Calculated properties

Task: estimate the r²SCAN+U result for Cs2Fe4O9 (P-3m1).
Answer: largest atom-resolved magnetic moment 3.57 Bohr magnetons and μ<sub>0M</sub> 0.00 T

Task: estimate the G0W0@r²SCAN result for KPH<sub>2</sub> (P2<sub>1</sub>/m).
Answer: offset of the lowest direct bandgap above the fundamental bandgap in one-shot GW before excitonic corrections 0.00 eV

Q: What does r²SCAN give for Sr<sub>2</sub>Mn<sub>3</sub>As<sub>2</sub>O<sub>2</sub> (I4/mmm)?
A: The volumetric mass density is 5.45 g/cm3, the energy above the convex hull of competing phases is -47 meV per atom, the atomisation energy per atom is 4.41 eV atom⁻¹ and the DOS at the Fermi level is 0.27 per eV per atom.

Q: What does r²SCAN+rVV10 give for B2 potassium iodide?
A: The G is 9 GPa and the Young's modulus is 22 GPa.
In the lab, KI (Fm-3m) shows a shear modulus of 5.8 GPa (polycrystal, 298 K) and a Young's modulus of 15 GPa (polycrystal, 298 K).

Task: estimate the r²SCAN result for LaPd3S4 (Pm-3n).
Answer: bulk modulus B<sub>0</sub> 108 GPa

Q: What does HSE give for anhydrous cadmium sulfate (Cmcm, no. 63)?
A: The ΔH<sub>f</sub> is -1.5 eV atom⁻¹.
In experiments on CdSO4 (Pmn21), the formation enthalpy is -222.22 kcal/mol, or -1.6061 eV/atom (291 K).

Q: What does r²SCAN give for LaIrAl2Si (I4mm)?
A: The magnetic moment is 0.0 Bohr magnetons per atom.

Task: estimate the r²SCAN result for Li5Nb3O6F2 (Cm) (no spin).
Answer: ΔH<sub>f</sub> -2.7 eV atom⁻¹

Task: estimate the HSE result for Cs<sub>2</sub>SnGeI<sub>6</sub> (Fm-3m).
Answer: calculated band-gap energy 0.6 eV
As measured, Cs2SnGeI6 (alloy, R3m) has a band gap of 1.5 eV (film, optical absorption).

Task: estimate the r²SCAN result for NaSiON (Pca2<sub>1</sub>).
Answer: V/N 12 Å^3/atom

Q: What does r²SCAN+rVV10 give for Cr(SeO<sub>3</sub>)<sub>2</sub> (P2<sub>1</sub>/c)?
A: The conduction-band-edge exchange splitting ΔE<sub>ex</sub> is 1.76 eV.

Q: What does r²SCAN give for Na<sub>2</sub>CrMnAs<sub>2</sub> (Pccm)?
A: The largest atom-resolved magnetic moment is 3.81 Bohr magnetons, the μ<sub>0M</sub> is 0.00 T, the abs((N_↑ − N_↓)/(N_↑ + N_↓)) at E<sub>F</sub> is 0.0 % and the energy of the lowest non-ferromagnetic order relative to the ferromagnetic state is -277 meV per magnetic atom.

Q: What does GGA-PBE give for NaFeCoAs2 (P21/m)?
A: The magnetic moment is 0.0 Bohr magnetons per atom.

Q: What does r²SCAN+rVV10 give for CaAgSb (Pnma)?
A: The ΔH<sub>f</sub> is -0.8 eV atom⁻¹.

Task: estimate the LAK result for Na<sub>2</sub>LiP (P6<sub>3</sub>/mmc).
Answer: V/N 20 Å^3/atom

Task: estimate the r²SCAN result for Na(NH<sub>3</sub>)NH<sub>2</sub> (Cm).
Answer: V/N 9 Å^3/atom

Task: estimate the r²SCAN result for cubic Laves phase YCo<sub>2</sub>.
Answer: volumetric mass density 7.44 g/cm3, energy above the convex hull of competing phases 51 meV per atom, atomisation energy per atom 4.61 eV atom⁻¹ and DOS at the Fermi level 1.05 per eV per atom

Task: estimate the vdW-DF3-opt2 result for defect chalcopyrite zinc thiogallate (I-4).
Answer: ΔH<sub>f</sub> -0.8 eV atom⁻¹

Task: estimate the r²SCAN result for brunogeierite (iron orthogermanate).
Answer: volumetric mass density 5.60 g/cm3, energy above the convex hull of competing phases 64 meV per atom, atomisation energy per atom 5.06 eV atom⁻¹ and DOS at the Fermi level 0.26 per eV per atom
In the lab, it shows a density of 5.51 g/cm³ (spinel, X-ray density, natural brunogeierite).

Q: What does r²SCAN+U give for MgVMoO4 (Imma)?
A: The magnetic moment is 0.0 Bohr magnetons per atom.

Q: What does r²SCAN give for ZrCo<sub>6</sub>Ga<sub>6</sub> (Immm)?
A: The calculated band-gap energy is 0.0 eV.

Task: estimate the r²SCAN result for Zr2FeSb2 (Pmc21).
Answer: magnetic moment 0.0 Bohr magnetons per atom

Task: estimate the r²SCAN+rVV10 result for Rb<sub>9</sub>Te<sub>10</sub> (P2/m).
Answer: volumetric mass density 4.50 g/cm3, energy above the convex hull of competing phases 47 meV per atom, atomisation energy per atom 2.66 eV atom⁻¹ and DOS at the Fermi level 0.40 per eV per atom

Task: estimate the r²SCAN, from the elastic constants result for TiWO<sub>4</sub> (C2/m).
Answer: longitudinal elastic wave velocity of the polycrystalline aggregate 7.11 km s⁻¹, S-wave velocity V<sub>S</sub> of the polycrystalline aggregate 3.79 km s⁻¹ and elastic Debye temperature 563 K